DFT results

1. InS (Pnnm): HSE06 hybrid DFT computed band gap Eg 2.54 eV; vs experiment: band gap 2.07 eV (β, orthorhombic, indirect)
2. Ba2NiTe4 (Immm): the learned potential PET-OMATPES, at its own relaxed structure and not DFT's MLIP-relaxed volume 37.14 Å³ per atom, formation energy from a machine learning potential at its own optimized geometries -1.227 eV/atom, ΔE_MLIP vs. competing phases (all phases MLIP-relaxed) 125 meV per atom
3. SbSBr (antimony sulfobromide) (Pnma): r²SCAN+D4 heat of formation -0.51 eV/atom
4. RbKTa2O6 (Cm): r2SCAN meta-GGA D_calc 7.46 g cm⁻³, ΔE vs. competing phases 11 meV per atom, cohesive energy 6.33 eV/atom
5. CaRhCuZn3 (P-6m2): r2SCAN meta-GGA net magnetization 0.00 μB per atom
6. K2Ca4USi4O16 (P-1): r2SCAN meta-GGA heat of formation -3.17 eV/atom
7. CsCd2As2 (I4/mmm): r2SCAN meta-GGA D_calc 5.67 g cm⁻³, ΔE vs. competing phases 71 meV per atom, cohesive energy 2.08 eV/atom, density of states at the Fermi energy 0.51 per eV per atom
8. La5Ge3N (P63/mcm): r²SCAN+rVV10 D_calc 6.50 g cm⁻³, cohesive energy 5.33 eV/atom, density of states at the Fermi energy 0.141 per eV per atom
9. IrSbS (Pmn21): DD-r²SCANH with spin-orbit coupling offset of the lowest direct gap above the band gap computed with DD-r²SCANH 0.91 eV
10. hexagonal lithium zinc antimonide: HSE06 hybrid DFT volume 20.4 Å³ per atom
11. ScFeRh2 (Fm-3m): r2SCAN meta-GGA computed band gap Eg 0.00 eV
12. Ta2Ni3S8 (Pbam): HSE06 hybrid DFT computed direct band gap 1.25 eV
13. FeO (Immm): r²SCAN+U (remark: the magnetic order is undecided) net magnetization 0.00 μB per atom
14. Hg2SbF7 (C2/m): HSE06 hybrid DFT computed band gap Eg 2.53 eV
15. Hf3GeO8 (P2): r2SCAN meta-GGA clamped-ion dielectric permittivity ε(∞) 4.41, min. optical phonon freq. (Γ point) 99 cm^-1, wavenumber of the highest vibrational mode at the Brillouin zone center with TO–LO splitting 789 cm^-1, mean infrared-active phonon frequency 184 cm^-1
16. AgInGeSe4 (I-4): r2SCAN meta-GGA computed direct band gap 0.78 eV
17. CsCl-type thallium(I) chloride: optB86b-vdW volume 27.7 Å³ per atom; vs experiment: volume 29.68 Å³/atom (diffraction)
18. Bi6WO12 (R-3): r2SCAN meta-GGA heat of formation -1.54 eV/atom
19. BiSbS2I2 (Pm): r2SCAN meta-GGA volume 37.3 Å³ per atom
20. LuGa2 (P6/mmm): DFT (PBEsol) heat of formation -0.60 eV/atom
21. PbSeO3 (lead selenite) (P21/m): r2SCAN meta-GGA electron band mass 0.54 mₑ
22. cubic perovskite BaOsO3: r2SCAN meta-GGA net magnetization 0.00 μB per atom
23. CaPbTe2 (P4/mmm): r²SCAN+rVV10 D_calc 6.28 g cm⁻³, ΔE vs. competing phases 8 meV per atom, cohesive energy 3.78 eV/atom
24. V2H (divanadium hydride) (P-4m2): r2SCAN meta-GGA volume 9.7 Å³ per atom